Simulation summary

Crystal, Symmetry, System, Method, Atomic volume [Å^3/atom], lab value
PdAu4Cu3Sn4, C2/m, uniaxially strained by -3.6% along [001], r²SCAN, 18.1, -
AgAl, R-3m, -, AM05, 16.3, -
PdNiSi, P-62m, -, GGA-PBEsol, 12.3, -
ScNbSn4, F222, +1% equibiaxial strain in (010), PET-OMat-S (machine-learned potential), 22.7, -
MgPdF4, Cmmm, -, GGA-PBE, 12.9, -
TiGeO4, F-43m, -, LDA, 22.1, -
EuSrSiS4, P21/m, -, PBE+U, 24.8, -
TlBi, P4/mmm, -, GGA-PBE, 32.4, -
CdZnTe2, R3m, -, revPBE+D3(BJ), 30.9, -
BaCo2Si2O8, P1, -, PBE+U, 15.6, -
LaBiAl2O6, I-42m, uniaxially strained by -0.75% along [100], GGA-PBEsol, 10.7, -
CdO, P42/mnm, -, PBE+D3(BJ), 17.5, CdO (Fm-3m): volume = 12.94 Å³/atom (diffraction)
AuCu5Sn6, P-3m1, -1.5% biaxial strain in the (10-10) plane, GGA-PBEsol, 18.7, -
Ga2InBP4, Pm, -, GGA-PBEsol, 18.9, -
Ta3WMo4N4, P4mm, -1.5% equibiaxial strain in (001), GGA-PBEsol, 11.9, -
AgInPBr, I212121, -, GGA-PBEsol, 27.6, -
NbCrCSi, P4/mmm, -, GGA-PBE, 13.0, -
ScSbSe3, R3m, under an applied pressure of 8 GPa, PET-MAD-S 1.6 (machine-learned potential), 22.1, -
Al8P3As5, Pm, -2.4% uniaxial strain along [001], GGA-PBEsol, 21.7, -
Bi2MnFeO6, R3, +1.5% biaxial strain in the (0001) plane, SevenNet-l3i5 (machine-learned potential), 13.2, -
Li2HfMoO6, R3, +1.6% equibiaxial strain in (0001), PET-OMat-S (machine-learned potential), 11.9, -
AlInGa4As6, Cm, +3.6% equibiaxial strain in (001), GGA-PBEsol, 24.8, -
NiAgIr2, P4mm, -, SevenNet-0 (machine-learned potential), 14.3, -
In6As5N, P31m, -2.4% biaxial strain in the (0001) plane, r²SCAN, 24.9, -
Ga2AlP3, C222, -, GGA-PBE, 20.9, -
ordered W0.8Mo0.2N, P-6m2, -, PET-OMAD-S (machine-learned potential), 10.1, -
KNiF3, P4/mmm, -, GGA-PBEsol, 12.7, -
ScTaO4, P-4m2, -, r²SCAN, 10.6, -
antifluorite Be2Si, -, -, GGA-PBEsol, 12.1, -
CoNi3SiGe3, Pm, -, GGA-PBEsol, 12.7, -
SnZnS2, Pm, -4.5% equibiaxial strain in (010), LDA, 21.6, -
KTiPCl, R3m, -4.5% uniaxial strain along [0001], PET-OMat-S (machine-learned potential), 22.9, -